Calculated properties

According to GGA-PBEsol, orthorhombic PbSiGeSn [Pmm2] has a lattice constant a of 4.342 Å, a lattice constant b of 4.334 Å, a lattice constant c of 6.160 Å, a density of 6.110 g/cm³, a mean distance to the nearest neighbour of 2.639 Å and a mean distance from Si to its 4 nearest neighbours of 2.644 Å.
According to GGA-PBE, the (111) surface of cubic diamond (C) (4.1 Å film, hydrogen-capped) has a surface energy relative to the bulk and H2 molecules of -0.963 J/m².
When Al2O3 (phase not stated) is measured, the mean surface energy is 0.9 J/m². At the GGA-PBEsol level, the (11-20) surface of Al2O3 [R3m] (4.5 Å film) shows a surface energy of 1.61 J/m².
According to GGA-PBE, the (001) surface of FeB-type TiSi [Pnma] (7.4 Å film) (remark: doubtful: it includes the strain energy of another functional's geometry) has a surface energy of 2.39 J/m².
According to GGA-PBEsol, a (100)-oriented monoclinic RhCo surface [C2/m] (8.3 Å film) has a surface energy of 2.38 J/m².
As measured, Fe3Pt (Pm-3m) has a saturation moment per atom of 2.15 μB. At the revPBE level, L12-ordered Fe3Pt shows a magnetic moment of 2.14 μB per atom.
According to GGA-PBE, the (100) surface of rutile MoO2 [P42/mnm] (7.0 Å film) (remark: doubtful: the run may have ended in a false, metastable or unconverged electronic or spin state) has a density of states within about 0.2 eV of the Fermi level of 0.846 states/eV per atom, a spin polarisation near the Fermi level of 4.84 % and a largest spin moment on one atom of 1.169 μB.
At the GFN1-xTB (tight binding) level, Si6Ge5Sn [P1] shows a calculated gap between filled and empty levels of 0.149 eV.
According to LDA, a neutral vacant tellurium site (Vac_Te) (next to 3 Sb) in trigonal Hg2Sb2Te5 [P-3m1] (36-atom cell, from the pure elements) (remark: doubtful: it includes the strain energy of another functional's geometry) has a formation energy of 1.33 eV.
At the GGA-PBEsol level, monoclinic Sn5Si7 [Cm] shows a formation energy of 0.13 eV per atom.
At the PBE+D3(BJ) level, the (11-20) surface of RbLaCl4 [R-3m] (5.1 Å film) shows a calculated band gap of 4.28 eV.
At the PBE+D3(BJ) level, monoclinic Bi3SbS3Te3 [Cm] shows a formation energy of -0.27 eV per atom.
According to GGA-PBEsol, a (100)-oriented tetragonal CeCu2Ge2 surface [I4/mmm] (8.2 Å film) has a work function of 4.01 eV.
According to GGA-PBEsol, P substituting for O (3-fold site) in MgTiO3 [C2/m] (1 in 18) has a lattice constant a of 11.44 Å, a lattice constant b of 2.964 Å, a lattice constant c of 6.551 Å, a mean distance from the doped site to its 3 nearest neighbours of 2.147 Å and a change in volume per atom of 3.651 %.
At the r²SCAN level, a 2D sheet of monoclinic ordered PtS0.4Se1.6 [C2/m] (1 layer) shows an ionization energy of 5.96 eV.
As measured, Tb (P63/mmc) has an ordered moment of 9.5 μB (hcp, for Tb, neutron diffraction). According to LDA, hcp Tb has a density of states within about 0.2 eV of the Fermi level of 8.213 states/eV per atom, a mean Fermi velocity of 0.640 10⁵ m/s, a spin polarisation near the Fermi level of -80.82 % and a largest spin moment on one atom of 5.842 μB.